Calculated properties

Calculations on MgBe<sub>2</sub>As<sub>2</sub> in P-3m1, No. 164 with DFT-HSE06 yield a calculated least direct gap of 3.16 eV.

Calculations on β-tantalum oxynitride in P2<sub>1</sub>/c, No. 14 with DFT-HSE06 yield a calculated least direct gap of 3.32 eV. In the lab, it shows a smallest direct gap of 2.67 eV (powder, optical).

With r²SCAN+U, we obtain for Sr4Ni3O9 in P321 a calculated least direct gap of 1.69 eV and a calculated band gap with spin-orbit coupling of 1.62 eV.

Calculations on hexagonal Dy(OH)3 in P63/m with r²SCANh (remark: 4f levels left out) yield a calculated least direct gap of 5.27 eV and a calculated band gap with spin-orbit coupling of 5.26 eV.